First-principles data

formula & space group & case & measured & method & remark & result \\
\hline
Co3 Fe1 Ge1 Ni3 & P4mm, No. 99 & -1.2% strain applied along the [100] axis & - & PBEsol & - & electronic density of states near the Fermi level (within about 0.2 eV) 0.936 states/eV per atom; spin polarization around the Fermi energy -36.14 %; largest single-site spin moment (m_max) 2.499 μB; strain energy 0.647 meV atom⁻¹; uniaxial normal stress (compression negative) -1.696 GPa \\
MgLa2BiO6 & R-3 & at 12 GPa & - & PBEsol & - & volumetric strain -8.517 % \\
CuTlSe2 & I-42d & -1.5% biaxial strain in the (110) plane & - & PBE+D3(BJ) & - & strain energy 3.095 meV atom⁻¹; average of the two in-plane principal stresses (tension taken as positive) -1.300 GPa \\
SrPbTi2O6 & Imm2 & +3% uniaxial strain along [001] & - & PBE & - & longest Pb–neighbour distance in the first coordination sphere 3.406 Å; average strain perpendicular to the loading direction -0.328 % \\
ordered SnS0.6Se1.4 & P3m1, No. 156 & ε_biax = +3% in the (0001) plane & - & HSE06@PBE & - & calculated bandgap 1.2 eV \\
InGa3O6 & Pc & - & - & SevenNet-0+D3(BJ) (machine-learned potential) & - & mean atomic volume 10 Å³ per atom \\
ordered Sn0.25Ge0.75 & P3m1, No. 156 & +1% strain applied along the [0001] axis & - & GFN1-xTB (tight binding) & - & mean atomic volume 26 Å³ per atom \\
C2 Cs2 Pt1 & P-3m1, No. 164 & - & - & LDA & - & calculated minimum vertical band gap 1.231 eV \\
Cu3 P1 S3 & R3c, No. 161 & - & - & PET-OMat-S (machine-learned potential) & - & elastic constant C44 19.52 GPa; VRH Poisson's ratio 0.302; longitudinal acoustic velocity (polycrystalline average) 4.156 km s⁻¹; isotropic aggregate V_S 2.212 km s⁻¹; Debye temperature from elastic constants 282.3 K \\
ordered Ga0.75Al0.25As & Amm2, No. 38 & applied [100]–[010] shear of +2.25% & Ga0.75Al0.25As (alloy, F-43m): band gap = 1.81 eV (film, 300 K, direct, reflectivity) & PBEsol & - & calculated bandgap 0.6 eV \\
lithium iodide (LiI) & I4/mmm, No. 139 & - & LiI (NaCl structure, Fm-3m): band gap = 6.1 eV & GW (G0W0 from PBE) & - & calculated bandgap 5.8 eV \\
Bi1 Ge1 Sb1 Te4 & R3m, No. 160 & ε_biax = -1% in the (0001) plane & - & rev-vdW-DF2 & - & cell length a 4.277 Å; c lattice constant 41.81 Å; density 6.872 g/cm3; ⟨d_NN⟩ 3.012 Å; shortest bond length from Bi to its first coordination sphere 3.082 Å; longest Bi–neighbour distance in the first coordination sphere 3.217 Å \\
tetragonal perovskite barium metatitanate & - & - & band gap = 3.2 eV (undoped) & GW (G0W0 from PBE) & - & calculated bandgap 3.3 eV \\
Ba6 Li1 N2 Na1 & P-6m2, No. 187 & - & - & PW91 & doubtful: it includes the strain energy of another functional's geometry & E_form -0.3 eV atom⁻¹ \\
As1 Au1 Ca2 & Fm-3m, No. 225 & +3% (110) biaxial strain, out-of-plane dimension fixed & - & PBE & doubtful: the gap is so narrow that the bands may be crossed or inverted & calculated minimum vertical band gap 0.133 eV \\
cuprous aluminum tetrabromide (CuAlBr4) & Cmmm, No. 65 & - & - & PET-OMAD-S+D3(BJ) (machine-learned potential) & without LO-TO splitting & maximum zone-center phonon frequency (no LO-TO splitting) 340 cm-1 \\
Hf1 O8 Si2 Sn1 & I-4m2, No. 119 & - & - & LDA & - & conduction-band effective mass 0.41 m0 \\
beta-FeB & Pnma & - & ordered moment = 1.1 μB (for Fe, 4 K, magnetisation) & r2SCAN & - & electronic density of states near the Fermi level (within about 0.2 eV) 0.593 states/eV per atom; spin polarization around the Fermi energy -35.91 %; largest single-site spin moment (m_max) 1.958 μB \\
gray selenium (Se) & - & - & highest zone-centre phonon = 29.5 meV (trigonal, A1 mode, Raman) & PBE+D3(BJ) & without LO-TO splitting & maximum zone-center phonon frequency (no LO-TO splitting) 203 cm-1 \\
S6 Se1 Zn7 & Imm2, No. 44 & ε_biax = -1.5% in the (001) plane & - & PBEsol & - & mean atomic volume 19 Å³ per atom \\
Lu1 O7 Sc1 Si2 & C2, No. 5 & - & - & PBEsol & - & Debye temperature from elastic constants 542.5 K; hole effective mass (harmonic mean over directions) 2.529 m0 \\
TaS2 & Pa-3 & - & - & PBE+D3(BJ) & - & electronic density of states near the Fermi level (within about 0.4 eV) 0.840 states/eV per atom; ΔE relative to 2H 424.9 meV atom⁻¹ \\
Li2 Mo1 O4 Zr1 & P-6m2, No. 187 & +3% (0001) biaxial strain, out-of-plane dimension fixed & - & PBEsol & - & calculated bandgap 0.0 eV \\
ScInSn & F-43m & - & - & PET-MAD-S 1.6 (machine-learned potential) & doubtful: the cell is unstable against strain in DFT & elastic constant C11 27.31 GPa; elastic constant C12 73.57 GPa; elastic constant C44 -22.43 GPa \\